Calculated properties

When hexagonal In₂SSe (space group P6̄m2) is calculated with HSE06@PBE, the calculated VBM–CBM gap is 1.16 eV.
When Sn4Hf3GeN8 (space group Pm) (+1% biaxial strain in the (100) plane, other dimensions held) is calculated with LDA, the calculated VBM–CBM gap is 1.33 eV.
When B2NP (space group Pmm2) (at 1.5 GPa) is calculated with SCAN, the calculated VBM–CBM gap is 0.39 eV.
When monoclinic HfO₈Ti₂V (space group P2) (+1% uniaxial strain along [010]) is calculated with PBE, the calculated VBM–CBM gap is 0.00 eV.
When orthorhombic CdFeO₂ (space group Pmmm) is calculated with LDA+U, the calculated VBM–CBM gap is 0.00 eV.
We ran r2SCAN on InGaAl2N4 (space group Cm) (+2% biaxial strain in the (001) plane) and found that its calculated VBM–CBM gap is 2.09 eV.
When MgAl2O4 (space group R3m) (-1.5% biaxial strain in the (0001) plane) is calculated with HSE06@PBE, the calculated VBM–CBM gap is 6.32 eV.
We ran HSEsol on rhombohedral As₂PbSn (space group R3m) (remark: doubtful: the step to a band edge, which was taken from another method's bands, may not hold here) and found that its calculated VBM–CBM gap is 0.72 eV.
Experiment gives BN (R3m) an optical gap of 5.95 eV (3-layer polytype, 8 K, micro-photoluminescence). When r-boron nitride is calculated with vdW-DF-cx, the calculated VBM–CBM gap is 3.89 eV.
When Be2ZnCl6 (space group C222) is calculated with r2SCAN, the calculated VBM–CBM gap is 5.52 eV.
Experimentally, ZnV2O6 (C2) has an optical gap of 2.09 eV (from a Tauc plot for an indirect gap, at an unstated temperature, by diffuse reflectance, on a powder). We ran HSE06+D3(BJ) on monoclinic zinc metavanadate (space group C2) (at 10 GPa) and found that its calculated VBM–CBM gap is 3.45 eV.
We ran HSE06@PBE on GeHfO4 (space group Cmmm) (-2.4% uniaxial strain along [001], other dimensions held) and found that its calculated VBM–CBM gap is 3.38 eV.
When Na6LiAgS4 (space group C2/m) (+2% biaxial strain in the (010) plane, other dimensions held) is calculated with HSE06@PBE, the calculated VBM–CBM gap is 3.34 eV.
We ran r2SCAN on MnFeTi4O8 (space group F-43m) (remark: doubtful) and found that its calculated VBM–CBM gap is 0.00 eV.
When hexagonal C₂SiSn (space group P6₃mc) (-1.6% biaxial strain in the (0001) plane) is calculated with HSE06@PBE, the calculated VBM–CBM gap is 1.82 eV.
When tetragonal AgBiO₂ (space group P4mm) is calculated with HSE06, the calculated VBM–CBM gap is 0.78 eV.